- As<sub>4</sub>S<sub>4</sub> (tetraarsenic tetrasulfide) [No. 15]: r2SCAN+rVV10 volume 25 Å³/atom; vs measured: volume = 25.08 Å³/atom (diffraction)
- ZrTa2C [Cmmm]: DFT-r2SCAN volume 16 Å³/atom
- AgZn<sub>2</sub>InTe<sub>4</sub> [No. 121]: HSE06+D3 volume 30 Å³/atom
- LaPrS<sub>3</sub> [No. 62]: r2SCAN+rVV10 volume 25 Å³/atom
- CaTi2O5 [Cmcm]: DFT-r2SCAN volume 12 Å³/atom
- La<sub>2</sub>AgP<sub>2</sub>O [No. 12]: DFT-HSE06 volume 21 Å³/atom
- Ta<sub>9</sub>O<sub>21</sub>(PO<sub>4</sub>) [No. 82]: DFT-r2SCAN volume 13 Å³/atom
- Ag<sub>3</sub>Te<sub>2</sub> [No. 12]: DFT-r2SCAN volume 26 Å³/atom